DFT results

compound; symmetry; case; functional; result; experiment
AlB2-type VB2; P6/mmm; -; optB86b-vdW; volume 7.8 Å³ per atom; volume = 7.93 Å³/atom (295 K, diffraction)
Al1 O8 Te2 V1; P2_1/c; -; PBE0; volume 13.5 Å³ per atom; volume = 13.05 Å³/atom (298 K, diffraction)
rock salt BaTe; Fm-3m; -; PBE+D3; volume 42.3 Å³ per atom; volume = 42.62 Å³/atom (diffraction)
zinc-blende CuCl; F-43m; -; PBE; formation energy -0.41 eV per atom; formation enthalpy = -32.5 kcal/mol (298 K)
chalcopyrite CuAlTe2; -; geometry: r2SCAN-rVV10; CAM-B3LYP; theoretical least direct gap 4.79 eV; band gap = 2.06 eV
wurtzite BeO; P6_3mc; -; r2SCAN0; "isotropic shear modulus 175 GPa; isotropic Young's modulus 421 GPa; isotropic Poisson's ratio 0.204; elastic constant C11 485 GPa; elastic constant C12 133 GPa; elastic constant C13 93.5 GPa"; shear modulus = 145 GPa (ceramic, Thermalox grade, sample density 2.84 g/cm3), Young's modulus = 310 GPa (wurtzite, ceramic, 298 K), Poisson's ratio = 0.26 (ceramic, 99.5% BeO), C11 = 470 GPa (bromellite, 298 K), C12 = 127 GPa (bromellite), C13 = 88.48 GPa (wurtzite, single crystal, 298 K, adiabatic)
GdPt2; Fd-3m; -; HSE06; lattice constant a 7.674 Å; a = 7.634 Å (diffraction)
calcite-type CoCO3; -; -; r2SCAN+rVV10; bulk modulus 142 GPa; bulk modulus = 125 GPa
N1 Ti1; -; -; optB88-vdW; "elastic constant C33 600 GPa; elastic constant C44 165 GPa; elastic constant C66 165 GPa"; C44 = 163 GPa (cubic)
Cr1 O6 Sc3; R-3; -; optB86b-vdW; volume 11.3 Å³ per atom; -
Gd1 O3 Sc1; Pnma; -; r2SCAN0; theoretical least direct gap 7.41 eV; -
Eu1 Pd2 Si2; I4/mmm; -; PBE0; formation energy -0.82 eV per atom; -